Calculated properties

We ran GGA-PBEsol on B3PAs2 (space group Imm2) (+2.4% biaxial strain in the (100) plane) and found that its calculated min. direct gap is 1.522 eV.
We ran PET-OMat-S (machine-learned potential) on a nanosheet of Pt3Te2 (+2% equibiaxial in-plane strain) and found that its ΔE vs. the undeformed cell is 12.07 meV/atom and its avg. in-plane σ2D (tension > 0) is 3.645 N/m.
When monoclinic Ag5In4Sn (space group Cm) is calculated with r2SCAN meta-GGA, the DOS within ~0.2 eV of EF is 0.315 states/eV per atom.
When orthorhombic Zr2SnSiO8 (space group Pmmm) is calculated with rigid-ion Morse (force field), the volume per atom is 11 Å^3/atom.
When orthorhombic KLaZr2O6 (space group Amm2) is calculated with GGA-PBE, the crystal density is 5.223 g/cm3, the mean nearest-neighbor separation is 2.195 Å, the lattice constant a is 8.380 Å, the lattice constant b is 5.855 Å, the c is 5.915 Å and the average distance from the La site to its first coordination shell is 2.491 Å.
When cubic SrTiO3 (space group Pm-3m) (-4.5% uniaxial strain along [111]) is calculated with HSE06 hybrid DFT, the calculated min. direct gap is 3.311 eV. Experimentally, unstrained SrTiO3 (perovskite, Pm-3m) has a smallest direct gap of 3.75 eV (ellipsometry).
When tetragonal PbH2GeO4 (space group I-42d) is calculated with r2SCAN meta-GGA, the volume per atom is 12 Å^3/atom.
We ran GGA-PBEsol on monoclinic Nb2V2CN3 (space group Cm) (ε_[001] = -2%, uniaxial) and found that its calculated band gap is 0.0 eV.
We ran HSE06@PBE on orthorhombic NaSi2N3 (space group Cmc21) (+2.25% [100]/[001] shear strain) and found that its calculated band gap is 5.7 eV.
We ran HSE06@PBE on a nanosheet of ordered MoS0.5Se1.5 (remark: doubtful) and found that its ionisation energy is 5.4 eV.
When monoclinic Hf2N2O (space group C2/c) (-3% biaxial strain in (001), no Poisson relaxation) is calculated with HSE06 hybrid DFT, the calculated min. direct gap is 3.265 eV.
We ran GGA-PBE on MgMnS2 (space group C2/m) (remark: doubtful) and found that its hole effective mass mh* harmonically averaged over directions is 0.653 m_e.